Simulation summary

In the lab, Co2B (I4/mcm) shows a net moment of 0.54 μB/atom (at a low temperature, by magnetometry, on a single crystal). Calculations on dicobalt boride [P6_3/mmc] (on the lattice of Pt2B) with r2SCAN-L yield a magnetic moment per atom of 0.83 μ_B/atom.
Calculations on cubic PbVO3 [Pm-3m] with LDA (VWN) yield a magnetic moment per atom of 0.07 μ_B/atom.
When Fe (cubic) is measured, the saturation moment per atom is 2.22 μB (low temperature). With DFT-LDA, we obtain for iron [Fm-3m] a magnetic moment per atom of 0.05 μ_B/atom.
Calculations on NiAg [Pmma] (spins ferromagnetic) with hybrid DFT (HSE06) yield a magnetic moment per atom of 0.46 μ_B/atom.
Calculations on In2CoAu3Sn3 [P3m1] with hybrid DFT (HSE06) (remark: not the ground state) yield a magnetic moment per atom of 0.26 μ_B/atom.
Calculations on Co3Pt2PdNi2 [Pmmm] (+2.4% uniaxial strain along [001]) with rSCAN yield a magnetic moment per atom of 1.10 μ_B/atom.
Measurements on Ni2MnSb (Fm-3m) find a saturation moment per atom of 0.925 μB (low-temperature magnetization). Calculations on L21 Ni2MnSb with DFT (PBEsol) yield a magnetic moment per atom of 0.97 μ_B/atom.
With DFT (PBEsol), we obtain for Sc2MnTiO6 [R3] a magnetic moment per atom of 0.50 μ_B/atom.
With HLE17, we obtain for Rb2VF4 [I4/mmm] (spins parallel) a magnetic moment per atom of 0.43 μ_B/atom.
With DFT (r2SCAN), we obtain for CoNi12Cu3 [P4/mmm] a magnetic moment per atom of 0.57 μ_B/atom.
Calculations on TiMnIrRu [P4/nmm] with DFT (r2SCAN) yield a magnetic moment per atom of 1.05 μ_B/atom.
Calculations on Cu2CrGeSe4 [I-42m] (-1.5% biaxial strain in the (001) plane) with DFT (PBEsol) yield a magnetic moment per atom of 0.47 μ_B/atom.
Calculations on Co5Ni4 [I4/mmm] (+0.75% shear strain between [001] and [110]) with BEEF-vdW yield a magnetic moment per atom of 1.17 μ_B/atom.
With EV93, we obtain for TaMnSe5 [P21/m] (+1.5% uniaxial strain along [010]) (remark: not the ground state) a magnetic moment per atom of 0.54 μ_B/atom.
Calculations on Ni9GaGe2 [I4/mmm] (I4/mmm order with 67% unlike pairs) with N12 yield a magnetic moment per atom of 0.03 μ_B/atom.
With PBEsol+SOC, we obtain for osmium tetrachloride [Cmmm] a magnetic moment per atom of 0.00 μ_B/atom.
Calculations on LuNi2 Laves phase [Fd-3m] (on the lattice of PuNi2) with PBEsol+SOC yield a magnetic moment per atom of 0.00 μ_B/atom.
With hybrid DFT (HSE06), we obtain for PuAsTe [P4/nmm] a magnetic moment per atom of 1.62 μ_B/atom.
With EV93, we obtain for Cr2AgCu [P4/mmm] a magnetic moment per atom of 0.00 μ_B/atom.
Calculations on Fe2Co4Si3Ge [Pmm2] (-2% uniaxial strain along [001]) with DFT (PBEsol) yield a magnetic moment per atom of 0.44 μ_B/atom.
Calculations on Mn3Fe4HgO12 [C2/m] with PBE+U yield a magnetic moment per atom of 0.21 μ_B/atom.
Calculations on Co4Pt3Mn2 [C2/m] (-3.6% biaxial strain in the (001) plane, other dimensions held) with hybrid DFT (HSE06) yield a magnetic moment per atom of 1.82 μ_B/atom.
With TM, we obtain for HfTiVTe6 [P3m1] a magnetic moment per atom of 0.14 μ_B/atom.
Experimentally, unstrained Co0.25Pt0.75 (Pm-3m) has a saturation moment per atom of 0.7 μB. With MS-PBEl, we obtain for CoPt3 [Pm-3m] (+0.5% uniaxial strain along [001]) a magnetic moment per atom of 0.77 μ_B/atom.
With hybrid DFT (HSE06), we obtain for BaAg2MnS4 [I222] a magnetic moment per atom of 0.40 μ_B/atom.
With DFT (PBEsol), we obtain for MnPd2Al4 [R-3m] (spins alternating (0001) planes) a magnetic moment per atom of 0.00 μ_B/atom.
Calculations on Cd2Mn2SeTe3 [P3m1] (on the lattice of Cd2Zn2SeTe3) with hybrid DFT (HSE06) yield a magnetic moment per atom of 1.25 μ_B/atom.
With DFT (r2SCAN), we obtain for TiTaO4 [I-4m2] a magnetic moment per atom of 0.14 μ_B/atom.
With SOGGA11, we obtain for V2Nb2S5Se3 [Pm] (spins ferromagnetic) a magnetic moment per atom of 0.06 μ_B/atom.
With vdW-DF-C09, we obtain for SrBaZrVO6 [F-43m] a magnetic moment per atom of 0.10 μ_B/atom.
Calculations on LaTiAl2O6 [P-3m1] (on the lattice of LaLuAl2O6) with DFT (r2SCAN) yield a magnetic moment per atom of 0.10 μ_B/atom.
Calculations on RuNi2Pt2Pd [P4/mmm] with hybrid DFT (HSE06) yield a magnetic moment per atom of 0.56 μ_B/atom.